* S (space group #148): r2SCAN+rVV10 total magnetic moment per atom 0.0 Bohr magnetons per atom
* WPb<sub>2</sub>O<sub>5</sub> (space group #12): DFT (PBE) formation enthalpy -1.7 eV/atom
* SnAg<sub>2</sub>Br<sub>6</sub> (space group #148): vdW-DF3-opt2 formation enthalpy -0.5 eV/atom
* TiFeSi (space group P-62m): r2SCAN meta-GGA mass density 5.53 g/cm³, energy relative to the most stable decomposition products -33 meV/atom, E<sub>coh</sub> per atom 5.32 eV/atom, D(E<sub>F</sub>) 0.45 per eV per atom; vs observed: TiFeSi (ordered Fe2P-type superstructure, orthorhombic, Ima2): density = 5.57 g/cm³ (directly measured density)
* SnHgSr (space group #186): r2SCAN meta-GGA total magnetic moment per atom 0.0 Bohr magnetons per atom
* matlockite-type BiOI: r2SCANh V/N 26 Å³/atom; vs observed: volume = 24.16 Å³/atom (diffraction)
* MgBaSbF (space group #129), start: HSE06: GW (G0W0 from HSE06) computed bandgap energy 2.3 eV
* Mo<sub>7</sub>O<sub>43</sub>P<sub>12</sub> (space group #6): r2SCAN+U V/N 14 Å³/atom
* SiO2 (space group Cmc21): DD-r2SCANH smallest vertical gap relative to the band gap E<sub>g</sub>, both from DD-r2SCANH 0.01 eV
* Co<sub>11</sub>Li<sub>21</sub>O<sub>32</sub> (space group #5): r2SCAN+U V/N 8 Å³/atom
* Au<sub>3</sub>CsO<sub>2</sub> (space group #164): HSE06 hybrid DFT computed minimum direct band gap 3.03 eV
* V<sub>2</sub>K<sub>4</sub>O<sub>7</sub> (space group #12): r2SCAN+U formation enthalpy -2.3 eV/atom